Simulation summary

NiAl2 in Immm, -2.4% biaxial strain in the (001) plane, other dimensions held
functional: DFT (PBE)
average nearest-neighbor distance: 2.524 Å
min. Ni–1NN distance: 2.533 Å
longest Ni bond length in the first coordination shell: 2.739 Å

Ga2AlSbAs2 in P3m1
functional: PET-OMAD-S (machine-learned potential)
enthalpy of formation: -0.25 eV atom⁻¹

W3Ta2Ge2Si8 in Fmm2, +2% biaxial strain in the (001) plane
functional: r2SCAN meta-GGA
lattice constant a: 4.701 Å
b-axis length: 23.50 Å
c: 7.938 Å
crystal density: 9.721 g/cm3
average nearest-neighbor distance: 2.626 Å
min. Ta–1NN distance: 2.657 Å

Li-Mg compound LiMg2 in P-3m1, +0.75% uniaxial strain along [11-20]
functional: MEAM (force field)
volume per atom: 22.4 Å3/atom

ZrSe2 (zirconium selenide) in I4_1/amd
functional: r2SCAN meta-GGA
crystal density: 5.111 g/cm3
average nearest-neighbor distance: 2.666 Å
lattice constant a: 5.337 Å
c: 11.37 Å
minimum pair distance r_min around Zr sites: 2.666 Å
expt.: ZrSe2 (P-3m1): density = 5.47 g/cm³

layered RhLiO2
functional: DFT (PBEsol)
elastic constant C33: 162.1 GPa
elastic constant C44: 34.32 GPa
Voigt-Reuss-Hill Poisson ratio ν_VRH: 0.328
longitudinal wave speed cL in a polycrystal: 5.592 km/s
polycrystalline transverse sound velocity: 2.827 km/s
Debye temperature (elastic): 448.5 K

24R-SiC, +1.2% uniaxial strain along [1-100]
functional: PET-OMAD-S+D3(BJ) (machine-learned potential)
energy difference ΔE with respect to the unstrained lattice: 2.074 meV/atom
axial stress under uniaxial loading (tensile positive): 5.363 GPa

Ca3SSe2 in P3m1
functional: PET-MAD-S 1.6+D3(BJ) (machine-learned potential)
volume per atom: 24.9 Å3/atom

Co in Fm-3m
functional: EAM (force field)
bulk modulus B: 175 GPa
expt.: bulk modulus = 182 GPa (300 K)

GdW4Si2 (gadolinium tungsten silicide) in Pnnm
functional: PBE+U
maximum spin magnetic moment on a single atom: 6.910 Bohr magnetons

MoZrSe4 (molybdenum zirconium selenide) in P-6m2, -1% biaxial strain in the (0001) plane
functional: rev-vdW-DF2
out-of-plane strain normal to (0001): 0.452 %

Ta2V2Ni2B in I-4m2
functional: DFT (PBE)
volume per atom: 13.2 Å3/atom